Calculations on TaMo₂N₃ (Pmn2₁) (spin-restricted) with r2SCAN meta-GGA yield a theoretical density of 11.12 g/cm^3, a cohesion energy of 6.37 eV atom⁻¹ and a DOS(EF) of 0.231 per eV per atom.
Calculations on CaCo₃Cu₅ (Imm2) with r2SCAN meta-GGA yield a computed band gap Eg of 0.00 eV.
Calculations on LiTi(CN₂)₂ (R3̄m) with r2SCAN meta-GGA (remark: the magnetic order is undecided) yield a magnetic moment per atom of 0.12 μ_B/atom.
With OFR2, we obtain for Mn₃Si (Pm3̄n) an atomic volume of 10.9 Å³ per atom. In the lab, Mn3Si (Fm-3m) shows a volume of 11.67 Å³/atom (diffraction).
Calculations on Ti9Mo3Al4 (Pmm2) with r2SCAN meta-GGA yield a modulus of elasticity in shear of 56 GPa and a Young's modulus E of 148 GPa.
Calculations on RhOSe (Iba2) with r2SCAN+rVV10 yield a DOS(EF) of 0.487 per eV per atom.
Calculations on Zr₂PtSb₄ (P2₁/m) with r2SCAN+rVV10 yield a formation energy per atom of -0.66 eV atom⁻¹.
With r2SCAN meta-GGA, we obtain for Mn₃Fe₂Ir₂Ga (P4̄m2) a formation energy per atom of -0.29 eV atom⁻¹.
Calculations on Li2Au5Al (Pbam) with r2SCAN meta-GGA yield a bulk modulus B of 108 GPa.
With r2SCAN meta-GGA, we obtain for Ni₆ZnSn (P6̄m2) a formation energy per atom of -0.10 eV atom⁻¹.
With HSE06 hybrid DFT, we obtain for β-NaFeO2-type CdGeN₂ a computed band gap Eg of 2.30 eV.
Calculations on MgSn₃Te₄ (Pm3̄m) with r2SCAN+rVV10 yield a magnetic moment per atom of 0.00 μ_B/atom.
With r2SCAN meta-GGA, we obtain for the (310) facet of Mn₃AlB (Pm3̄m) a work function φ of 4.27 eV.
With r2SCAN+rVV10, we obtain for the (110) surface of CsScO2 (I-42d) a specific surface energy of 1.12 J/m2.
Calculations on AlRuO₄ (P2/c) with r2SCAN+U yield a theoretical density of 5.51 g/cm^3 and a decomposition energy (negative if stable) of 39 meV atom⁻¹.
Calculations on W₄CrCo₆Si (R3̄m) with DFT (PBEsol) yield a bulk modulus B of 317 GPa.
With r2SCAN meta-GGA, we obtain for CaSc₂S₄ (Pnma) a modulus of elasticity in shear of 41 GPa and a Young's modulus E of 104 GPa.
Calculations on SrCuIn₅ (Cmmm) with r2SCAN meta-GGA yield a formation energy per atom of -0.31 eV atom⁻¹.
With r2SCAN+rVV10, we obtain for AlSn2Se5F (C2/m) a magnetic moment per atom of 0.00 μ_B/atom.
With r2SCAN+rVV10, we obtain for the (101̄4) facet of La₂SnS (R3̄m) a specific surface energy of 0.72 J/m2.
With r2SCAN meta-GGA, we obtain for Cs₃HSe₂O₈ phase III a theoretical density of 4.16 g/cm^3, a decomposition energy (negative if stable) of -5 meV atom⁻¹ and a cohesion energy of 3.68 eV atom⁻¹.
With r2SCAN meta-GGA, we obtain for NaCa₆Mn₇Te₁₄ (P3̄) a modulus of elasticity in shear of 20 GPa and a Young's modulus E of 53 GPa.
Calculations on Mg₂TiVN₄ (R3̄m) with r2SCAN meta-GGA yield a theoretical density of 4.45 g/cm^3, a decomposition energy (negative if stable) of 23 meV atom⁻¹, a cohesion energy of 5.36 eV atom⁻¹ and a DOS(EF) of 0.10 per eV per atom.
Calculations on GaCrGeS₅ (P1) with r2SCAN+rVV10 yield an atomic volume of 20.8 Å³ per atom.